First-principles data

The (11-20) surface of rhombohedral NdOF in R-3m (3.9 Å film) was studied in SOGGA, where its conduction band minimum below the vacuum level equals 2.93 eV.
SrIrCoB2 in No. 119 was studied in PET-OMat-S (machine-learned potential) (remark: without LO-TO splitting), where its highest-frequency Γ mode without LO–TO splitting equals 662 1/cm.
Within r2SCAN meta-GGA, arsenic substituting for sulfur in Mg4STe3 in No. 25 (sublattice concentration 1/4) is found to have a net spin magnetic moment per cell of 1 Bohr magnetons and a maximum atom-resolved spin moment of 0.445 Bohr magnetons.
A neutral selenium vacancy (site 1 of 3) in SnGe4Se3Te2 in No. 8 (30-atom supercell, elemental reference states) was studied in PET-MAD-S 1.6 (machine-learned potential) (remark: doubtful: it relaxed to a cell whose proportions differ from the given one's by over 8%), where its defect formation energy equals 2.18 eV.
A (001) thin film of Ta4NbC5 (~9 Å thick, outermost Ta replaced by Hf) was studied in DFT (PBEsol), where its density of states within about 0.2 eV of the Fermi energy equals 0.188 states/eV per atom.
the (1 0 0) La3Zn2Sn2 surface in No. 71 (8.9 Å thick) was studied in r2SCAN meta-GGA, where its density of states within about 0.2 eV of the Fermi energy equals 1.042 states/eV per atom.
Within HISS, the (0 1 0) La3Ni2Ge2 surface in No. 71 (8.6 Å thick) (remark: doubtful: it includes the strain energy of another functional's geometry) is found to have a specific surface energy of 1.13 J/m^2.
The (010) surface of Sc2HfPd3Ge3 in Amm2 (11.6 Å film) was studied in r2SCAN meta-GGA, where its work function Φ equals 3.53 eV.
Within DFT (PBEsol), manganese substituting for ruthenium (site 6 of 6) in Ru3IrCo3 in No. 156 (16.7% Mn substitution) is found to have a density of states within about 0.4 eV of the Fermi energy of 1.098 states/eV per atom, a spin polarisation near the Fermi level of -8.95 %, a net spin magnetic moment per cell of 8.032 Bohr magnetons and a maximum atom-resolved spin moment of 1.726 Bohr magnetons.
the (10-10) La2Pd6Sn surface in No. 164 (9.9 Å thick) was studied in DFT (PBEsol), where its specific surface energy equals 1.36 J/m^2.
Within SOGGA, a neutral zinc vacancy (4-fold site) in La2AgZn3Ga4 in No. 115 (simulation box of 30 atoms) is found to have a density of states within about 0.4 eV of the Fermi energy of 0.470 states/eV per atom.
Within DFT (PBEsol), Ca4Zn4As3PH4 in Cm is found to have an energy relative to the composition-weighted average of CaZnPH and CaZnAsH in their P63mc forms of 1.759 meV/atom.
Ta11W in No. 65 was studied in PET-OMat-S (machine-learned potential) (remark: without LO-TO splitting), where its highest-frequency Γ mode without LO–TO splitting equals 162 1/cm.
BaGe2P2 in No. 105 was studied in r2SCAN meta-GGA, where its length of lattice vector a equals 7.661 angstrom and its unit cell dimension c equals 8.538 angstrom. As measured, it has a = 7.618, c = 8.5 Å (diffraction).
ZrPd6Au2 in No. 12 was studied in DFT (PBEsol), where its compression modulus equals 192 GPa.
A neutral indium vacancy (site 2 of 2) in KYIn2I6 in No. 146 (simulation box of 30 atoms) was studied in HSE06 hybrid DFT, where its calculated widest band gap in the vicinity of the Fermi level equals 2.244 eV, its calculated occupied-unoccupied gap equals 0.656 eV, its net spin magnetic moment per cell equals 1 Bohr magnetons and its maximum atom-resolved spin moment equals 0.360 Bohr magnetons.
A sheet of CdAt2 in R-3m (4 layers) was studied in PBEsol+D3, where its harmonic mean of the directional hole effective masses equals 0.544 mₑ.
Sr4MnRe3Si4 in I-42m was studied in HISS (remark: not the ground state), where its density of states within about 0.4 eV of the Fermi energy equals 0.313 states/eV per atom, its spin polarisation near the Fermi level equals 34.42 % and its maximum atom-resolved spin moment equals 4.170 Bohr magnetons.
Aluminum substituting for zinc (next to 1 W, 5 Zn and 8 Zr) in Zr4WZn3 in No. 123 (sublattice concentration 1/12) was studied in optPBE-vdW (remark: doubtful: it includes the strain energy of another functional's geometry), where its substitution energy E_sub equals -0.37 eV.
Within AM05, zirconium substituting for hafnium in YHfGe in No. 129 (sublattice concentration 1/8) is found to have a density of states within about 0.4 eV of the Fermi energy of 0.811 states/eV per atom.
Ga6AsN5 in No. 157 was studied in PBEsol+D3 (remark: doubtful: it includes the strain energy of another functional's geometry), where its energy relative to the composition-weighted average of GaN and GaAs in their P63mc forms equals 119.8 meV/atom.
Within MS1, the (0 0 1) Ca3FeN3 surface in No. 63 (9.9 Å thick) is found to have a conduction band minimum below the vacuum level of 2.75 eV.
Mo2Re2S5Se3 in Pm was studied in HSE06+D3(BJ), where its volume per atom equals 17.3 Å³/atom.
La substituting for Y in Y2RuAgC in P4/mmm (1 in 12) was studied in r2SCAN+SOC (remark: doubtful: it includes the strain energy of another functional's geometry), where its substitution energy E_sub equals 0.52 eV.
Vanadium substituting for tantalum (site 2 of 2) in Ta2WMoN4 in No. 10 (sublattice concentration 1/8) was studied in r2SCAN+SOC (remark: doubtful: it includes the strain energy of another functional's geometry), where its substitution energy E_sub equals -0.11 eV.
Within SG4, cadmium substituting for gallium in Mg5GaSn in No. 123 (sublattice concentration 1/8) (remark: doubtful) is found to have a density of states within about 0.4 eV of the Fermi energy of 0.293 states/eV per atom.
Within HSE06 hybrid DFT, Sc substituting for Pt in 1T-PtSe2 in P-3m1 (1 in 9) (remark: doubtful: it includes the strain energy of another functional's geometry) is found to have a substitution energy E_sub of -2.63 eV.
Within r2SCAN meta-GGA, CoAg4Cu3 in P3m1 (remark: doubtful: it includes the strain energy of another functional's geometry) is found to have an enthalpy of formation of 0.21 eV per atom.
Ba5Ta2Nb2O15 in No. 156 was studied in DFT (PBEsol), where its harmonic mean of the directional hole effective masses equals 1.446 mₑ and its energy relative to the composition-weighted average of Ba5Ta4O15 and Ba5Nb4O15 in their P-3m1 forms equals 0.140 meV/atom.
Within rev-vdW-DF2, copper substituting for hafnium in cubic hafnium(IV) nitride in No. 220 (sublattice concentration 1/12) (remark: doubtful: it includes the strain energy of another functional's geometry) is found to have a substitution energy E_sub of 7.70 eV.
Within HISS, the (100) surface of NaLiZnO2 in C2/m (10.5 Å film) (remark: doubtful: it includes the strain energy of another functional's geometry) is found to have a specific surface energy of 0.51 J/m^2.
A (100) thin film of Pt3Ni (~8 Å thick, outermost Ni replaced by V) was studied in WC, where its net spin moment equals 0.00 μB per atom.